## tantalum disulphide (TaS<sub>2</sub>), 2D slab
HSE results
remark: doubtful: this k-mesh is coarse for a metal
electron work function: 6.05 eV

## MoReS<sub>4</sub> [#6], 2D slab, 2-layer
r2SCAN+D3(BJ) results
avg. NN distance r<sub>NN</sub>: 2.382 Å
geometric thickness (center to center of the outermost atoms): 9.372 Å
mean interlayer spacing ⟨d⟩: 6.145 Å

## lithium gallium diselenide (LiGaSe<sub>2</sub>) [#115]
PET-OMat-S (machine-learned potential) results
average volume per atom: 23.7 Å³ per atom
expt.: LiGaSe2 (Pna21): volume 22.98 Å³/atom (diffraction)

## TaW (010) [#65], film 6.9 angstroms in thickness
GGA-PBE results
electron work function: 4.80 eV

## Ga<sub>2</sub>Al<sub>3</sub>NP<sub>4</sub> (010) [#8], film 5.6 angstroms in thickness
HSE06@PBE results
calculated minimum direct band gap: 1.549 eV

## KMgP [#67], neutral Cu interstitial, -4.5% biaxial strain in the (110) plane of the ordered structure, 24-atom supercell
rev-vdW-DF2+U results
remark: doubtful
total spin moment per cell: 0.184 μB
largest local spin magnetic moment μ<sub>spin</sub>: 0.026 μB

## zinc-blende InP [F-43m]
GFN1-xTB (tight binding) results
B<sub>0</sub>: 68 GPa
expt.: bulk modulus 71 GPa (from measured elastic constants)

## calcium subnitride (Ca<sub>2</sub>N) [#166], (11-20) slab, film 3.6 angstroms in thickness
GGA-PBEsol results
DOS near E<sub>F</sub> (about ±0.2 eV): 0.390 states/eV per atom

## monoclinic ZrO2 [P21/c], (010) surface, 10.5 Å film
HSE06@PBE results
calculated minimum direct band gap: 3.513 eV
expt.: bulk ZrO2 (monoclinic, P21/c): smallest direct gap 5.3 eV (electron energy loss spectroscopy)

## Sc<sub>2</sub>Si<sub>3</sub>N<sub>4</sub>O<sub>3</sub> [#113]
r²SCAN results
calculated bandgap: 2.82 eV

## ordered Si<sub>0.5</sub>Ge<sub>0.5</sub>O<sub>2</sub> (100) [#65], film 6.1 angstroms in thickness
PW91 results
calculated bandgap: 3.07 eV

## plumbous bromide (PbBr<sub>2</sub>) [#166], 2D slab, 5-layer
HSE results
VBM depth below vacuum: 7.51 eV

## Y<sub>2</sub>Sc<sub>3</sub>N<sub>5</sub> [#139]
GGA-PBEsol results
formation enthalpy: -1.95 eV atom⁻¹

## In<sub>6</sub>SbAs<sub>4</sub>P [#8]
GFN1-xTB (tight binding) results
polycrystalline shear modulus in the Voigt-Reuss-Hill approximation: 13.82 GPa
Young's modulus (Voigt–Reuss–Hill average): 37.73 GPa
highest Γ-point phonon frequency of the simulation cell: 323.3 cm^-1
Poisson's ratio (Voigt–Reuss–Hill average): 0.365
H<sub>V</sub> (empirical estimate): 2.087 GPa
aggregate compressional wave velocity V<sub>P</sub>: 3.436 km/s

## corundum-type diindium trioxide, Zr on the In site, 1 in every 12 substituted
DFT-LDA results
remark: doubtful: it includes the strain energy of another functional's geometry
substitution energy: -4.20 eV

## LiMg7 [P-6m2], Zn substituting for Mg (site 3 of 3), under +0.5% of biaxial strain in the (0001) plane, 1 in 21
SevenNet-0 (machine-learned potential) results
substitution energy: -0.09 eV